Simulation summary

Compound; Symmetry; Case; Method; Remark; Computed band gap [eV]; experimental value
C4H16Cl6N2Pt; Immm; -; GW (G0W0 from r2SCAN); -; 5.07; -
monoclinic BaCdSr2Te4; P2/m; -; hybrid DFT (HSE06); -; 1.46; -
orthorhombic ordered InOCl0.5Br0.5; Pmm2; lattice parameters set to Tl2O2ClBr values; vdW-DF-C09; -; 1.86; -
orthorhombic Ca3MnN3; Cmcm; -; MS1; not the ground state; 0.37; -
InGeTe3; R-3; -4.5% biaxial strain in the (0001) plane, other dimensions held; HSE06+D3; -; 0.60; -
tetragonal Cs2I6InLu; I4/mmm; -; r2SCANh; -; 3.34; -
monoclinic H6N4NiO4; C2/m; 2 GPa; GAM; -; 1.49; -
Cu5S; C2/m; -; hybrid DFT (HSE06); doubtful: it relaxed to a cell whose proportions differ from the given one's by over 8%; 0.00; -
RuAgCu2; P2/m; +1.2% biaxial strain in the (001) plane; DFT-PBEsol; -; 0.00; -
hexagonal CN2Zn; P63/mmc; -; hybrid DFT (HSE06); -; 3.20; CN2Zn (I-42d): band gap 4.32 eV (indirect gap)
monoclinic Co4NiRu; C2/m; -; HSE03; -; 0.00; -
tetragonal BaK2O4Pt; I-4m2; -; hybrid DFT (HSE06); doubtful: a missing or small moment may come from starting with too little spin, or none; 0.66; -
C6H12S2; P-1; at 1 GPa; MS1; -; 2.58; -
cubic NaO3U; Pm-3m; -; DFT (LDA); doubtful: the gap is so narrow that the bands may be crossed or inverted; 0.02; -
orthorhombic Ca2Ga3PdPt2Y; Amm2; 3 GPa; DFT (r2SCAN); -; 0.00; -
CsKNaSb; P-3m1; -; hybrid DFT (HSE06); -; 1.09; -